Simulation summary

We ran r²SCAN+rVV10 on orthorhombic ZrF4 (space group No. 68) and found that its computed bandgap energy is 6.3 eV.
We ran HSE06 hybrid DFT on orthorhombic CuHgSeCl (space group No. 55) and found that its computed bandgap energy is 1.6 eV.
We ran HSE06 hybrid DFT on orthorhombic SnSeS (space group No. 31) and found that its computed bandgap energy is 1.4 eV. In experiments on SnSeS (alloy, P-3m1), the band gap is 1.59 eV (nanostructure, diffuse reflectance).
We ran HSE06 hybrid DFT on monoclinic Ra2YbAg5S6 (space group No. 12) and found that its computed bandgap energy is 0.7 eV.
When Ti2VSe4 (space group C2/m) is calculated with r2SCAN meta-GGA, the computed bandgap energy is 0.1 eV.
We ran HSE06 hybrid DFT on monoclinic Zr5S8 (space group No. 12) and found that its computed bandgap energy is 0.0 eV.
We ran HSE06 hybrid DFT on triclinic C9H10BrNO4S (space group No. 2) and found that its computed bandgap energy is 4.7 eV.
We ran HSE06 hybrid DFT on C10H18CuN4O14P4 (space group P-1) and found that its computed bandgap energy is 3.9 eV.
We ran r2SCAN meta-GGA on Ir2WAl (space group P4/mmm) and found that its computed bandgap energy is 0.0 eV.
We ran HSE06 hybrid DFT on tetragonal BiMnO4 (space group No. 109) and found that its computed bandgap energy is 0.0 eV.
When monoclinic La4Al6O15 (space group No. 15) is calculated with HSE06 hybrid DFT, the computed bandgap energy is 6.1 eV.
When RbCuO (space group I4/mmm) is calculated with HSE06 hybrid DFT, the computed bandgap energy is 2.8 eV.
When orthorhombic Rb2AgCaI5 (space group No. 36) is calculated with r²SCAN+rVV10, the computed bandgap energy is 3.3 eV.
We ran r2SCAN meta-GGA on orthorhombic Ir2Pt (space group No. 71) and found that its computed bandgap energy is 0.0 eV.
When orthorhombic FeInGaO4 (space group No. 74) is calculated with HSE06 hybrid DFT, the computed bandgap energy is 1.2 eV.
When orthorhombic ScRh3In2 (space group No. 65) is calculated with r2SCAN meta-GGA, the computed bandgap energy is 0.0 eV.